Relaxed structures from a DFT study of interstitial Mn in BAs (F-43m)

They can include metastable forms and reference structures, such as a clean host or a free molecule. Learned potentials proposed many of the starting structures, and made any amorphous part.

A periodic cell (As27B27Mn, charge +3, atomic moments summing to 3.6 μB), relaxed in r2SCAN:
55
Lattice="-7.1767 0 7.1767 0 7.1767 7.1767 -7.1767 7.1767 0" pbc="T T T"
B -0.033 2.359 2.358
B -2.404 4.77 2.383
B -4.815 7.143 2.358
As -3.598 3.577 3.582
As -5.988 5.964 3.584
As -8.387 8.363 3.585
B -7.189 7.162 4.749
B -2.405 2.383 4.768
B -9.536 4.812 4.796
B -4.792 4.769 4.768
B -0.03 4.794 4.795
B -2.38 7.145 4.795
B -4.843 9.511 4.797
As -5.987 3.58 5.971
As -8.362 5.988 6
As -3.603 5.965 5.972
As -6.017 8.335 6.003
As -10.77 8.365 5.971
As -8.386 10.75 5.972
B -4.816 2.359 7.143
B -2.383 4.792 7.145
B -7.187 4.756 7.16
B -9.594 7.164 7.16
B -4.78 7.164 7.161
B -0.011 7.164 7.17
B -2.38 9.535 7.186
B -7.188 9.573 7.161
B -4.816 11.971 7.186
As -10.777 10.752 8.253
As -8.383 3.581 8.373
As -10.77 5.968 8.374
As -6.009 5.986 8.35
As -8.366 8.342 8.351
As -13.171 8.357 8.364
As -3.603 8.362 8.373
As -5.989 10.749 8.373
As -8.38 13.148 8.365
B -4.822 4.792 9.503
B -2.385 7.184 9.536
B -9.556 9.533 9.503
B -7.167 11.968 9.535
B -7.186 7.165 9.566
B -4.792 9.56 9.56
As -8.384 5.967 10.757
As -10.779 8.245 10.763
As -5.988 8.364 10.756
As -13.282 10.75 10.761
Mn -10.778 10.75 10.804
As -8.273 10.753 10.759
As -10.775 13.257 10.762
B -4.817 7.184 11.971
B -7.168 9.535 11.97
As -8.378 8.357 13.157
As -13.17 13.15 13.157
As -10.777 10.75 13.283

A periodic cell (As27B27Mn, charge +1), relaxed in r2SCAN with forces of up to 0.14 eV/Å left:
55
Lattice="-7.1767 0 7.1767 0 7.1767 7.1767 -7.1767 7.1767 0" pbc="T T T"
B -0.023 0.022 0.03
B -2.397 2.396 0.037
B -4.826 4.826 0.038
B -2.393 0.032 2.404
B -4.805 2.417 2.427
B -0.032 2.391 2.406
B -7.19 4.828 2.404
B -2.417 4.803 2.428
B -4.828 7.189 2.405
As -3.61 3.609 3.616
As -6.005 6.005 3.618
As -8.393 8.39 3.619
B -4.823 0.032 4.828
B -7.191 2.4 4.829
B -2.416 2.414 4.815
B -9.563 4.84 4.835
B -4.806 4.804 4.814
B -0.032 4.822 4.829
B -7.2 7.196 4.817
B -2.401 7.188 4.829
B -4.84 9.563 4.837
As -6.004 3.612 6.008
As -8.379 6.008 6.031
As -3.614 6.002 6.007
As -10.784 8.392 6.007
As -6.016 8.38 6.028
As -8.393 10.783 6.007
B -4.827 2.393 7.193
B -7.193 4.795 7.217
B -2.396 4.825 7.194
B -9.598 7.199 7.212
B -4.799 7.193 7.214
B -7.201 9.598 7.212
As -10.788 10.786 8.31
As -8.395 3.609 8.402
As -10.787 6.002 8.401
As -5.995 5.995 8.409
As -13.184 8.389 8.392
As -8.396 8.396 8.404
As -3.611 8.395 8.401
As -6.003 10.786 8.4
As -8.391 13.183 8.391
B -4.808 4.806 9.583
B -7.197 7.196 9.607
B -9.587 9.582 9.578
As -8.395 6.003 10.79
As -10.8 8.319 10.795
As -6.005 8.395 10.79
As -13.257 10.773 10.799
Mn -10.791 10.792 10.764
As -8.322 10.799 10.792
As -10.768 13.257 10.801
As -8.392 8.39 13.183
As -13.185 13.185 13.184
As -10.793 10.786 13.261

A periodic cell (As27B27Mn, charge +1, atomic moments summing to 1.9 μB), relaxed in r2SCAN with forces of up to 0.25 eV/Å left:
55
Lattice="-7.1767 0 7.1767 0 7.1767 7.1767 -7.1767 7.1767 0" pbc="T T T"
B -2.38 2.383 0.01
B -4.795 4.79 0.011
B -2.37 0.009 2.375
B -4.784 2.393 2.399
B -7.169 4.806 2.376
B -2.393 4.78 2.399
B -4.806 7.164 2.376
B -7.183 9.544 2.376
As -3.588 3.586 3.587
As -5.986 5.983 3.592
As -8.368 8.368 3.591
B -4.798 0.005 4.793
B -7.173 2.379 4.795
B -2.392 2.391 4.782
B -9.517 4.837 4.811
B -4.784 4.782 4.782
B -0.003 4.794 4.795
B -7.178 7.175 4.79
B -2.378 7.168 4.792
B -4.837 9.512 4.813
As -5.985 3.589 5.972
As -8.353 5.997 6.032
As -3.59 5.982 5.972
As -10.763 8.368 5.972
As -6.002 8.352 6.033
As -8.368 10.761 5.972
B -4.805 2.371 7.144
B -2.371 4.803 7.144
B -7.163 4.771 7.195
B -9.582 7.186 7.193
B -4.771 7.163 7.193
B -7.191 9.579 7.195
As -10.765 10.764 8.239
As -8.369 3.586 8.38
As -10.765 5.978 8.379
As -5.968 5.969 8.397
As -13.159 8.367 8.357
As -8.386 8.38 8.397
As -3.588 8.371 8.379
As -5.984 10.763 8.38
As -8.37 13.16 8.357
B -9.599 9.6 9.535
B -11.929 11.928 9.535
B -7.177 7.175 9.578
As -8.37 5.976 10.763
As -10.805 8.29 10.789
As -5.983 8.373 10.763
As -13.234 10.724 10.789
Mn -10.764 10.762 10.762
As -8.295 10.802 10.789
As -10.726 13.237 10.788
As -8.375 8.371 13.155
As -10.765 10.762 13.223
As -13.154 13.154 13.155
B -7.176 7.175 14.348

A periodic cell (As27B27Mn, charge +1, atomic moments summing to 3.6 μB), relaxed in r2SCAN:
55
Lattice="-7.1767 0 7.1767 0 7.1767 7.1767 -7.1767 7.1767 0" pbc="T T T"
B -0.023 0.021 0.038
B -2.401 2.402 0.046
B -4.822 4.818 0.049
B -2.402 0.035 2.409
B -4.803 2.415 2.425
B -0.039 2.4 2.409
B -7.183 4.817 2.409
B -2.416 4.802 2.426
B -4.819 7.183 2.409
As -3.608 3.607 3.614
As -6 5.998 3.613
As -8.395 8.392 3.613
B -4.825 0.037 4.836
B -7.183 2.399 4.835
B -2.415 2.413 4.813
B -4.803 4.802 4.813
B -0.041 4.822 4.838
B -9.541 4.853 4.848
B -7.197 7.197 4.805
B -2.399 7.183 4.833
B -4.861 9.546 4.848
As -6.002 3.61 6.003
As -8.375 6.024 6.03
As -3.61 6.001 6.003
As -10.786 8.394 6.003
As -6.024 8.374 6.03
As -8.395 10.783 6.004
B -4.824 2.397 7.18
B -7.193 4.799 7.213
B -2.397 4.821 7.18
B -9.599 7.204 7.213
B -4.8 7.192 7.212
B -7.205 9.598 7.214
As -10.789 10.787 8.274
As -8.394 3.612 8.399
As -10.784 6 8.4
As -6.011 6.012 8.399
As -13.178 8.394 8.395
As -8.388 8.385 8.398
As -3.612 8.394 8.399
As -6.002 10.782 8.401
As -8.395 13.175 8.396
B -4.812 4.801 9.553
B -7.2 7.199 9.609
B -9.589 9.597 9.552
As -8.396 5.999 10.789
As -10.794 8.302 10.803
As -6.001 8.396 10.789
As -13.28 10.783 10.805
Mn -10.79 10.789 10.804
As -8.3 10.792 10.804
As -10.784 13.274 10.804
As -8.393 8.392 13.187
As -13.181 13.179 13.189
As -10.789 10.787 13.267

A periodic cell (As27B27Mn, charge -1, atomic moments summing to 2 μB), relaxed in r2SCAN with forces of up to 0.14 eV/Å left:
55
Lattice="-7.1767 0 7.1767 0 7.1767 7.1767 -7.1767 7.1767 0" pbc="T T T"
B -2.385 2.384 0.015
B -4.791 4.788 0.015
B -7.176 7.175 0
B -4.784 2.391 2.399
B -7.171 4.793 2.391
B -2.393 4.782 2.399
B -9.554 7.186 2.39
B -4.799 7.165 2.391
B -7.181 9.557 2.392
As -3.588 3.586 3.592
As -5.987 5.982 3.585
As -8.366 8.367 3.585
B -7.172 2.389 4.796
B -9.548 4.808 4.824
B -4.787 4.784 4.791
B -11.964 7.183 4.797
B -7.178 7.174 4.791
B -2.389 7.167 4.797
B -4.804 9.542 4.829
B -9.566 9.565 4.791
B -7.181 11.961 4.796
As -5.984 3.584 5.984
As -8.373 5.978 5.983
As -3.587 5.982 5.984
As -10.766 8.368 5.984
As -5.983 8.369 5.984
As -8.369 10.765 5.983
B -4.793 2.383 7.171
B -7.177 4.783 7.187
B -2.384 4.79 7.17
B -9.568 7.175 7.187
B -4.786 7.173 7.187
B -7.178 9.567 7.187
As -10.765 10.763 8.298
As -8.368 3.582 8.372
As -10.77 5.982 8.371
As -5.974 5.97 8.379
As -13.157 8.371 8.367
As -8.381 8.38 8.379
As -3.584 8.368 8.37
As -5.984 10.768 8.371
As -8.373 13.156 8.366
B -4.789 4.796 9.56
B -7.177 7.175 9.572
B -9.567 9.552 9.56
Mn -10.76 10.768 10.741
As -8.369 5.98 10.769
As -10.774 8.303 10.753
As -5.984 8.369 10.769
As -13.217 10.757 10.754
As -8.31 10.771 10.752
As -10.755 13.226 10.751
As -8.378 8.376 13.152
As -10.767 10.761 13.226
As -13.152 13.151 13.152

A periodic cell (As27B27Mn, atomic moments summing to 2.8 μB), relaxed in r2SCAN with forces of up to 0.15 eV/Å left:
55
Lattice="-7.1767 0 7.1767 0 7.1767 7.1767 -7.1767 7.1767 0" pbc="T T T"
B -0.023 0.021 0.024
B -2.407 2.409 0.03
B -4.815 4.811 0.03
B -2.394 0.036 2.412
B -4.805 2.415 2.423
B -0.037 2.395 2.412
B -7.185 4.824 2.412
B -2.417 4.804 2.423
B -4.827 7.183 2.412
As -3.611 3.61 3.615
As -6.008 6.006 3.616
As -8.39 8.389 3.616
B -4.814 0.032 4.821
B -7.188 2.408 4.823
B -2.415 2.413 4.815
B -4.807 4.806 4.815
B -0.034 4.811 4.822
B -9.53 4.864 4.835
B -7.199 7.198 4.824
B -2.407 7.187 4.821
B -4.868 9.531 4.836
As -6.005 3.611 6.007
As -8.381 6.015 6.043
As -3.61 6.003 6.006
As -10.788 8.392 6.006
As -6.017 8.38 6.043
As -8.393 10.785 6.007
B -4.822 2.4 7.189
B -7.189 4.8 7.224
B -2.399 4.819 7.189
B -9.597 7.207 7.223
B -4.801 7.188 7.223
B -7.209 9.595 7.224
As -10.787 10.786 8.293
As -8.397 3.606 8.398
As -10.792 6 8.398
As -5.991 5.993 8.417
As -13.183 8.391 8.391
As -8.407 8.403 8.417
As -3.607 8.396 8.398
As -6.002 10.79 8.398
As -8.392 13.181 8.391
B -4.799 4.793 9.586
B -7.199 7.198 9.603
B -9.599 9.602 9.587
As -8.396 6 10.791
As -10.817 8.312 10.798
As -6.003 8.395 10.791
As -13.262 10.76 10.797
Mn -10.788 10.787 10.787
As -8.313 10.812 10.797
As -10.758 13.26 10.797
As -8.397 8.397 13.174
As -10.788 10.787 13.225
As -13.179 13.176 13.174

A periodic cell (As27B27Mn, charge +2, atomic moments summing to 4.4 μB), relaxed in r2SCAN:
55
Lattice="-7.1767 0 7.1767 0 7.1767 7.1767 -7.1767 7.1767 0" pbc="T T T"
B -0.032 2.362 2.368
B -2.405 4.769 2.39
B -4.813 7.142 2.368
As -3.598 3.578 3.579
As -5.989 5.965 3.579
As -8.386 8.364 3.579
B -2.404 2.384 4.776
B -9.544 4.806 4.808
B -4.792 4.77 4.776
B -0.032 4.795 4.803
B -2.379 7.142 4.804
B -7.189 7.163 4.76
B -4.835 9.517 4.809
As -5.988 3.58 5.967
As -8.367 5.985 5.984
As -3.603 5.965 5.969
As -6.011 8.34 5.987
As -10.771 8.365 5.967
As -8.385 10.751 5.969
B -4.815 2.36 7.15
B -7.191 4.758 7.166
B -2.383 4.792 7.152
B -9.593 7.161 7.166
B -4.783 7.166 7.168
B -2.381 9.535 7.194
B -7.185 9.569 7.168
B -4.816 11.97 7.194
B -7.187 14.341 7.177
As -6.015 5.99 8.335
As -8.361 8.336 8.335
As -10.776 10.751 8.252
As -8.385 3.58 8.366
As -10.771 5.966 8.366
As -13.17 8.358 8.363
As -3.602 8.363 8.366
As -5.989 10.75 8.366
As -8.38 13.148 8.364
B -4.836 4.808 9.513
B -2.386 7.185 9.546
B -9.542 9.515 9.513
B -7.167 11.966 9.545
B -7.187 7.165 9.571
B -4.791 9.561 9.566
As -5.988 8.364 10.749
As -8.385 5.966 10.75
As -10.767 8.245 10.753
Mn -10.778 10.75 10.774
As -8.274 10.741 10.751
As -13.281 10.761 10.753
As -10.786 13.256 10.751
B -4.817 7.187 11.978
B -7.165 9.534 11.978
As -8.378 8.358 13.153
As -13.17 13.15 13.153
As -10.777 10.75 13.268

A periodic cell (As64B64Mn, charge +1, atomic moments summing to 3.6 μB), relaxed in r2SCAN:
129
Lattice="-9.5689 0 9.5689 0 9.5689 9.5689 -9.5689 9.5689 0" pbc="T T T"
B -0.002 0.002 0.001
B -4.771 4.77 0.022
B -7.193 7.192 0.022
B -2.394 0.004 2.39
B -4.781 2.396 2.389
B -0.002 2.394 2.391
B -7.179 4.787 2.396
B -2.396 4.782 2.389
B -9.571 7.183 2.39
B -4.787 7.177 2.396
B -7.182 9.571 2.391
As -3.59 3.591 3.587
As -5.982 5.98 3.59
As -8.373 8.373 3.586
As -10.766 10.766 3.584
B -4.763 0.036 4.762
B -7.176 2.396 4.786
B -2.393 2.394 4.779
B -9.566 4.788 4.783
B -4.785 4.786 4.784
B -0.034 4.764 4.763
B -11.94 7.194 4.767
B -7.178 7.178 4.783
B -2.396 7.176 4.786
B -9.57 9.571 4.777
B -4.788 9.566 4.785
B -7.194 11.942 4.768
As -5.981 3.593 5.981
As -8.37 5.981 5.98
As -3.592 5.98 5.981
As -10.755 8.38 5.978
As -5.982 8.369 5.981
As -13.148 10.779 5.98
As -8.38 10.756 5.98
As -10.779 13.149 5.98
B -7.195 0.031 7.198
B -9.572 2.394 7.18
B -4.786 2.397 7.175
B -11.941 4.773 7.191
B -7.178 4.786 7.177
B -2.397 4.786 7.177
B -9.566 7.178 7.174
B -4.785 7.177 7.177
B -0.032 7.196 7.199
B -14.323 7.251 7.207
B -11.956 9.574 7.17
B -7.178 9.566 7.174
B -2.395 9.573 7.18
B -4.771 11.941 7.194
B -9.575 11.956 7.171
B -7.249 14.32 7.209
As -8.374 3.589 8.371
As -10.755 5.983 8.377
As -5.981 5.981 8.371
As -13.132 8.396 8.4
As -8.373 8.373 8.372
As -3.59 8.373 8.37
As -15.55 10.777 8.381
As -10.765 10.764 8.374
As -5.985 10.755 8.378
As -8.396 13.132 8.4
As -13.157 13.156 8.373
As -10.778 15.549 8.382
B -11.964 2.396 9.567
B -7.182 2.392 9.568
B -9.573 4.78 9.565
B -4.785 4.785 9.566
B -11.951 7.172 9.579
B -7.176 7.176 9.565
B -2.392 7.183 9.567
B -14.36 9.576 9.577
B -9.568 9.568 9.57
B -4.78 9.573 9.565
B -11.962 11.96 9.569
B -7.173 11.952 9.578
B -9.577 14.358 9.577
As -8.383 5.979 10.749
As -5.979 8.383 10.748
As -10.767 3.586 10.763
As -13.153 5.984 10.774
As -15.551 8.379 10.774
As -10.759 8.372 10.772
As -17.945 10.767 10.765
As -13.157 10.766 10.768
As -8.372 10.758 10.771
As -3.587 10.768 10.762
As -15.552 13.148 10.751
As -10.768 13.154 10.768
As -5.986 13.153 10.775
As -8.381 15.549 10.774
As -13.147 15.552 10.75
As -10.768 17.946 10.764
B -7.198 4.764 11.925
B -4.763 7.2 11.924
B -9.565 7.17 11.963
B -11.961 9.568 11.962
B -7.17 9.565 11.962
B -14.361 11.959 11.957
B -9.569 11.959 11.962
B -11.959 14.359 11.957
As -15.534 15.537 13.027
As -10.778 5.982 13.147
As -5.982 10.778 13.146
As -13.134 13.134 13.141
As -10.757 15.55 13.149
As -13.157 8.372 13.157
As -8.376 8.377 13.159
As -15.55 10.757 13.151
As -10.761 10.76 13.158
As -17.945 13.158 13.152
As -8.374 13.154 13.157
As -13.157 17.945 13.152
B -7.184 7.187 14.335
B -14.328 14.329 14.28
B -9.569 9.569 14.362
B -11.953 11.953 14.361
As -13.155 10.757 15.548
As -10.756 13.154 15.547
As -10.777 8.38 15.551
As -8.38 10.777 15.55
As -15.55 13.072 15.553
As -18.065 15.53 15.567
Mn -15.552 15.551 15.551
As -13.073 15.551 15.55
As -15.53 18.064 15.564
As -10.767 10.767 17.945
As -13.159 13.16 17.94
As -17.944 17.945 17.943
As -15.549 15.547 18.026

A periodic cell (As64B64Mn, charge -1, atomic moments summing to 2 μB), relaxed in r2SCAN with forces of up to 0.13 eV/Å left:
129
Lattice="-9.5689 0 9.5689 0 9.5689 9.5689 -9.5689 9.5689 0" pbc="T T T"
B -4.774 4.774 0.018
B -7.185 7.185 0.015
B -4.786 2.393 2.392
B -7.175 4.785 2.391
B -2.393 4.787 2.392
B -9.568 7.175 2.392
B -4.785 7.175 2.391
As -3.586 3.586 3.587
As -5.98 5.98 3.589
As -8.374 8.375 3.587
As -10.765 10.765 3.588
B -4.774 0.017 4.772
B -7.175 2.392 4.785
B -9.569 4.785 4.784
B -4.783 4.783 4.784
B -0.017 4.774 4.772
B -11.946 7.187 4.775
B -7.177 7.178 4.784
B -2.391 7.176 4.785
B -9.569 9.569 4.787
B -4.785 9.571 4.784
B -7.187 11.947 4.775
B -11.961 11.962 4.788
As -5.98 3.588 5.981
As -8.373 5.982 5.981
As -3.588 5.98 5.981
As -10.763 8.379 5.977
As -5.981 8.374 5.981
As -13.152 10.767 5.976
As -8.378 10.763 5.977
As -10.766 13.153 5.976
B -7.187 0.019 7.186
B -9.568 2.394 7.174
B -4.784 2.39 7.176
B -11.943 4.774 7.188
B -7.178 4.785 7.178
B -2.391 4.783 7.176
B -14.337 7.193 7.192
B -9.571 7.177 7.177
B -4.785 7.177 7.177
B -0.016 7.186 7.185
B -11.963 9.569 7.177
B -7.177 9.572 7.177
B -2.393 9.569 7.175
B -4.773 11.946 7.187
B -9.57 11.961 7.176
B -7.195 14.335 7.195
As -8.374 3.587 8.376
As -10.763 5.977 8.379
As -5.98 5.98 8.374
As -13.16 8.368 8.37
As -8.374 8.374 8.374
As -3.587 8.374 8.373
As -15.551 10.767 8.379
As -10.766 10.765 8.369
As -5.977 10.763 8.378
As -13.156 13.155 8.373
As -8.369 13.158 8.369
As -10.766 15.551 8.377
B -7.174 2.393 9.568
B -9.569 4.787 9.568
B -11.96 7.178 9.57
B -7.177 7.177 9.57
B -2.392 7.174 9.568
B -14.352 9.57 9.569
B -9.571 9.571 9.571
B -4.787 9.569 9.567
B -11.96 11.96 9.571
B -7.177 11.961 9.57
B -14.354 14.352 9.571
B -9.568 14.352 9.569
As -10.766 3.588 10.763
As -13.151 5.978 10.767
As -8.378 5.976 10.761
As -15.551 8.378 10.767
As -10.764 8.369 10.766
As -5.976 8.379 10.761
As -17.941 10.765 10.765
As -13.16 10.766 10.767
As -8.368 10.764 10.766
As -3.588 10.766 10.763
As -15.554 13.152 10.764
As -10.765 13.161 10.766
As -5.978 13.152 10.767
As -13.153 15.554 10.761
As -8.377 15.551 10.767
As -10.764 17.942 10.764
B -7.189 4.774 11.944
B -4.774 7.188 11.945
B -9.568 2.394 11.961
B -9.568 7.176 11.961
B -16.743 9.569 11.961
B -11.96 9.57 11.961
B -7.175 9.568 11.962
B -2.394 9.568 11.961
B -14.354 11.963 11.962
B -9.57 11.96 11.959
B -11.962 14.355 11.961
As -15.549 15.548 13.073
As -10.769 5.978 13.151
As -13.156 8.373 13.156
As -8.37 8.369 13.161
As -15.553 10.764 13.152
As -10.765 10.765 13.16
As -5.977 10.768 13.151
As -17.941 13.156 13.158
As -13.16 13.161 13.161
As -8.373 13.156 13.156
As -10.762 15.553 13.152
As -13.156 17.941 13.157
B -7.192 7.192 14.337
B -14.336 14.335 14.335
B -9.569 9.57 14.353
B -11.961 11.962 14.353
As -18.023 15.546 15.548
Mn -15.549 15.556 15.542
As -15.548 18.025 15.549
As -10.768 8.379 15.551
As -13.152 10.763 15.551
As -8.379 10.769 15.551
As -15.549 13.078 15.551
As -10.762 13.152 15.551
As -13.075 15.547 15.551
As -10.764 10.765 17.941
As -13.159 13.159 17.94
As -17.937 17.937 17.938
As -15.548 15.547 18.02
B -11.963 11.963 19.134
B -19.133 19.134 19.133

A periodic cell (As64B64Mn, atomic moments summing to 2.8 μB), relaxed in r2SCAN:
129
Lattice="-9.5689 0 9.5689 0 9.5689 9.5689 -9.5689 9.5689 0" pbc="T T T"
B -4.774 4.772 0.008
B -7.188 7.185 0.008
B -2.387 0.006 2.385
B -4.782 2.396 2.387
B -7.176 4.785 2.39
B -2.393 4.782 2.391
B -9.566 7.178 2.388
B -4.786 7.175 2.39
B -7.179 9.568 2.391
As -3.587 3.588 3.588
As -5.98 5.979 3.587
As -8.373 8.373 3.588
As -10.762 10.769 3.585
B -4.76 0.035 4.758
B -7.176 2.393 4.782
B -2.389 2.396 4.784
B -9.568 4.785 4.783
B -4.785 4.784 4.783
B -0.015 4.769 4.773
B -11.928 7.2 4.761
B -7.176 7.176 4.783
B -2.392 7.176 4.784
B -9.567 9.574 4.782
B -4.786 9.569 4.785
B -7.191 11.946 4.774
As -5.981 3.588 5.978
As -8.372 5.981 5.979
As -3.588 5.98 5.979
As -10.755 8.384 5.976
As -5.981 8.372 5.979
As -13.146 10.774 5.978
As -8.38 10.761 5.98
As -10.769 13.151 5.98
B -14.312 7.218 7.15
B -7.189 0.027 7.188
B -9.567 2.395 7.175
B -4.784 2.393 7.174
B -11.934 4.773 7.189
B -7.176 4.785 7.174
B -2.392 4.785 7.175
B -9.568 7.178 7.174
B -4.785 7.176 7.175
B -0.014 7.185 7.187
B -11.966 9.563 7.176
B -7.177 9.569 7.175
B -2.393 9.568 7.177
B -9.582 11.948 7.18
B -4.776 11.947 7.188
B -7.247 14.281 7.234
As -8.371 3.589 8.371
As -10.757 5.98 8.378
As -5.981 5.981 8.371
As -13.16 8.37 8.382
As -8.372 8.372 8.37
As -3.589 8.372 8.371
As -15.55 10.772 8.378
As -10.774 10.756 8.375
As -5.981 10.76 8.377
As -8.403 13.125 8.406
As -13.157 13.157 8.371
As -10.77 15.549 8.378
B -9.567 0.001 9.566
B -11.959 2.394 9.564
B -7.175 2.394 9.565
B -9.567 4.786 9.565
B -4.784 4.786 9.567
B -11.96 7.172 9.572
B -7.175 7.178 9.567
B -2.391 7.176 9.565
B -14.358 9.57 9.571
B -9.571 9.564 9.57
B -4.784 9.572 9.563
B -7.178 11.947 9.583
B -11.966 11.959 9.571
B -9.581 14.352 9.581
As -10.763 3.591 10.76
As -13.155 5.977 10.768
As -8.38 5.98 10.756
As -15.551 8.374 10.767
As -10.767 8.369 10.767
As -5.978 8.384 10.754
As -17.939 10.767 10.762
As -13.163 10.763 10.767
As -8.376 10.756 10.774
As -3.587 10.769 10.758
As -15.55 13.15 10.757
As -10.773 13.155 10.772
As -5.979 13.152 10.767
As -13.148 15.551 10.757
As -8.377 15.55 10.768
As -10.763 17.941 10.761
B -7.192 4.77 11.93
B -4.763 7.2 11.927
B -9.567 2.395 11.957
B -9.57 7.173 11.961
B -11.963 9.568 11.962
B -7.176 9.563 11.966
B -14.357 11.96 11.962
B -9.571 11.959 11.965
B -11.966 14.354 11.966
As -15.544 15.554 13.036
As -5.978 10.775 13.144
As -10.756 15.552 13.147
As -13.149 17.949 13.146
As -10.769 5.978 13.152
As -13.159 8.371 13.157
As -8.379 8.368 13.162
As -15.552 10.76 13.153
As -10.768 10.763 13.16
As -17.939 13.158 13.152
As -13.161 13.154 13.162
As -8.372 13.158 13.155
B -7.156 7.204 14.319
B -14.325 14.375 14.317
B -9.572 9.57 14.357
B -11.962 11.959 14.357
As -10.769 8.376 15.55
As -8.38 10.772 15.549
As -10.759 13.15 15.55
As -13.041 15.56 15.544
As -15.536 18.06 15.543
As -13.154 10.761 15.551
As -15.576 13.086 15.572
As -18.013 15.519 15.573
Mn -15.56 15.547 15.553
As -10.763 10.766 17.937
As -13.153 13.158 17.935
As -17.94 17.944 17.937
As -15.574 15.523 18.001

A periodic cell (As64B64Mn, charge +2, atomic moments summing to 4.4 μB), relaxed in r2SCAN:
129
Lattice="-9.5689 0 9.5689 0 9.5689 9.5689 -9.5689 9.5689 0" pbc="T T T"
B -0.003 0.004 0.003
B -2.39 2.392 0.001
B -4.764 4.762 0.032
B -7.201 7.199 0.033
B -2.389 0.005 2.39
B -4.777 2.392 2.392
B -0.001 2.392 2.39
B -7.176 4.786 2.398
B -2.392 4.778 2.392
B -9.57 7.185 2.392
B -4.787 7.175 2.398
B -7.184 9.57 2.392
As -3.59 3.59 3.59
As -5.981 5.98 3.594
As -8.372 8.372 3.59
As -10.764 10.767 3.584
B -4.761 0.033 4.761
B -7.176 2.397 4.787
B -2.392 2.393 4.777
B -9.564 4.786 4.786
B -4.785 4.784 4.785
B -0.032 4.762 4.763
B -11.928 7.2 4.76
B -7.178 7.177 4.785
B -2.398 7.175 4.787
B -9.569 9.57 4.777
B -4.786 9.563 4.787
B -7.199 11.929 4.763
As -5.981 3.593 5.981
As -8.368 5.98 5.981
As -3.593 5.98 5.982
As -10.749 8.381 5.981
As -5.981 8.367 5.982
As -8.382 10.749 5.983
As -13.15 10.781 5.983
As -10.78 13.149 5.984
B -7.199 0.03 7.198
B -9.57 2.392 7.184
B -4.787 2.398 7.176
B -11.931 4.764 7.197
B -7.178 4.784 7.178
B -2.398 4.786 7.177
B -14.313 7.217 7.217
B -9.564 7.175 7.175
B -4.784 7.177 7.178
B -0.031 7.198 7.2
B -11.955 9.575 7.167
B -7.175 9.563 7.176
B -2.392 9.57 7.184
B -4.764 11.931 7.198
B -9.576 11.954 7.168
B -7.219 14.311 7.218
As -8.373 3.589 8.373
As -10.751 5.981 8.38
As -5.98 5.98 8.368
As -13.132 8.399 8.397
As -8.372 8.371 8.373
As -3.589 8.373 8.373
As -15.548 10.779 8.381
As -10.765 10.763 8.376
As -5.982 10.75 8.381
As -8.4 13.131 8.399
As -13.157 13.156 8.373
As -10.78 15.547 8.382
B -7.184 2.392 9.57
B -9.57 4.779 9.569
B -4.786 4.786 9.565
B -11.957 7.167 9.574
B -7.175 7.175 9.564
B -2.392 7.185 9.57
B -14.364 9.574 9.575
B -9.568 9.566 9.569
B -4.777 9.57 9.57
B -11.962 11.961 9.568
B -7.168 11.955 9.575
B -9.575 14.363 9.575
As -10.765 3.586 10.765
As -13.15 5.981 10.78
As -8.38 5.981 10.751
As -15.549 8.38 10.78
As -10.767 8.373 10.765
As -5.981 8.38 10.75
As -17.945 10.766 10.766
As -13.155 10.763 10.764
As -8.374 10.764 10.765
As -3.584 10.766 10.764
As -15.547 13.148 10.752
As -5.983 13.149 10.781
As -10.764 13.154 10.764
As -13.148 15.547 10.751
As -8.383 15.547 10.781
As -10.765 17.946 10.765
B -7.197 4.763 11.931
B -4.761 7.199 11.93
B -9.575 7.168 11.955
B -11.963 9.567 11.963
B -7.167 9.575 11.955
B -14.362 11.954 11.955
B -9.568 11.961 11.962
B -11.954 14.362 11.955
As -15.549 15.551 13.041
As -10.78 5.982 13.149
As -8.398 8.399 13.132
As -15.548 10.751 13.149
As -5.982 10.781 13.149
As -13.132 13.132 13.131
As -10.75 15.547 13.148
As -13.158 8.371 13.158
As -10.764 10.764 13.156
As -17.944 13.154 13.154
As -8.373 13.156 13.157
As -13.152 17.947 13.152
B -7.217 7.216 14.313
B -14.313 14.313 14.313
B -9.575 9.574 14.364
B -11.956 11.955 14.362
As -10.78 8.38 15.549
As -13.15 10.751 15.548
As -8.381 10.779 15.548
As -15.551 13.039 15.549
As -10.752 13.149 15.548
As -18.061 15.549 15.549
As -13.039 15.552 15.548
As -15.548 18.06 15.547
Mn -15.55 15.544 15.555
As -10.766 10.765 17.945
As -13.154 13.154 17.945
As -17.947 17.947 17.947
As -15.55 15.55 18.063

A periodic cell (As27B27Mn, charge +2, net moment 5 μB), relaxed in HSE06:
55
Lattice="-7.1767 0 7.1767 0 7.1767 7.1767 -7.1767 7.1767 0" pbc="T T T"
B -0.032 2.363 2.369
B -2.406 4.768 2.389
B -4.812 7.141 2.37
As -3.6 3.575 3.573
As -5.988 5.962 3.578
As -8.387 8.364 3.577
B -2.408 2.383 4.774
B -9.537 4.815 4.819
B -4.792 4.766 4.774
B -0.032 4.796 4.803
B -2.378 7.14 4.803
B -7.187 7.164 4.76
B -4.836 9.516 4.819
As -5.988 3.577 5.963
As -8.361 5.991 5.987
As -3.602 5.962 5.963
As -6.012 8.339 5.986
As -10.773 8.364 5.964
As -8.388 10.749 5.962
B -2.385 4.788 7.149
B -4.813 2.363 7.15
B -7.187 4.76 7.167
B -9.591 7.164 7.167
B -4.783 7.164 7.165
B -2.38 9.532 7.196
B -7.187 9.569 7.165
B -4.82 11.972 7.197
B -7.188 14.34 7.186
As -6.015 5.993 8.333
As -8.359 8.336 8.333
As -10.775 10.753 8.252
As -8.385 3.579 8.363
As -10.771 5.966 8.363
As -13.166 8.361 8.363
As -3.604 8.361 8.363
As -5.991 10.747 8.363
As -8.386 13.143 8.363
B -4.841 4.82 9.513
B -2.386 7.187 9.545
B -9.532 9.511 9.513
B -7.166 11.965 9.545
B -7.188 7.163 9.572
B -4.794 9.558 9.565
As -8.386 5.964 10.748
As -5.99 8.363 10.749
As -10.766 8.243 10.754
As -8.268 10.744 10.754
As -13.282 10.762 10.753
Mn -10.775 10.754 10.772
As -10.785 13.263 10.755
B -4.821 7.187 11.981
B -7.167 9.53 11.981
As -8.378 8.352 13.155
As -13.175 13.151 13.155
As -10.775 10.754 13.273
